First-principles data

At the PBEsol level, ScAlO3 in R3 (R3 order with 50% unlike pairs) shows a ΔEf of -3.32 eV per atom.
According to r2SCAN, rhombohedral InGaAsSb in R3m has a ΔEf of -0.32 eV per atom.
According to SCAN, Ga2Al2N3As in R3m (remark: doubtful: it includes the strain energy of another functional's geometry) has a ΔEf of -0.70 eV per atom.
According to PBE+U, trigonal Sr₅V₃Fe₂O₁₅ in P3̄m1 has a ΔEf of -2.67 eV per atom.
At the PBEsol level, rhombohedral ErTlSe₂ in R3̄m shows a ΔEf of -1.29 eV per atom.
According to LDA, monoclinic WMoS₄ in Pm (remark: doubtful: it includes the strain energy of another functional's geometry) has a ΔEf of -0.88 eV per atom.
According to LDA, trigonal Sn₃Si₅C₄Ge₄ in P3m1 has a ΔEf of 0.50 eV per atom.
According to LDA, monoclinic Zr₂TiSnTe₈ in P2/m (remark: doubtful: it includes the strain energy of another functional's geometry) has a ΔEf of -0.61 eV per atom.
At the PBE level, NaAg2SbS4 in I-42m shows a ΔEf of -0.34 eV per atom.
According to PBE, rhombohedral BiIn₂GaO₆ in R3 has a ΔEf of -1.39 eV per atom.
According to PBE+U, monoclinic Mg₂MnP₂O₈ in P2₁/c has a ΔEf of -2.91 eV per atom.
At the r2SCAN+D3(BJ) level, orthorhombic MgZn₂S₂Te in Imm2 (remark: doubtful: it includes the strain energy of another functional's geometry) shows a ΔEf of -0.99 eV per atom.
According to PET-OMat-S (machine-learned potential), CeMg2Si2-type BaPd₂As₂ (remark: doubtful: it relaxed to a cell whose proportions differ from the given one's by over 8%) has a ΔEf of -0.74 eV per atom.
According to SevenNet-0 (machine-learned potential), Sb2Si2O7 in Fd-3m has a ΔEf of -1.81 eV per atom.
At the MACE-MPA-0+D3(BJ) (machine-learned potential) level, GaAl3O6 in R32 shows a ΔEf of -2.96 eV per atom.
At the PBE level, tetragonal SiS₂ in I4̄2d shows a ΔEf of -0.65 eV per atom. Experiment gives SiS2 (Ibam) a formation enthalpy of -250 kJ/mol (298 K, thermochemical tables).